CdHg5Te6 [P3m1] was studied in BEEF-vdW, where its average volume per atom equals 38.2 A^3/atom.
HfAg2 [P4/nmm, #129] (P = 7.5 GPa) was studied in r²SCAN, where its average volume per atom equals 17.8 A^3/atom.
KHgBiF6 [P-6, #174] was studied in SevenNet-l3i5 (machine-learned potential), where its average volume per atom equals 14.8 A^3/atom.
SrRh2SiAs [I4mm, #107] was studied in r2SCAN+rVV10, where its average volume per atom equals 18.2 A^3/atom.
Within r²SCAN, Sr2MgSe3 [Immm, #71] is found to have an average volume per atom of 27.5 A^3/atom.
Within r²SCAN, NiAs-type aluminium arsenide [P63/mmc, #194] is found to have an average volume per atom of 18.1 A^3/atom. In the lab, AlAs (F-43m) shows a volume of 22.67 Å³/atom (diffraction).
Within r2SCAN+D3(BJ), BaBi2O4 [C2/m] (at 1.5 GPa) is found to have an average volume per atom of 18.1 A^3/atom.
Sn4SSeTe2 [R-3m, #166] (P = 1.5 GPa) was studied in HSE, where its average volume per atom equals 28.0 A^3/atom.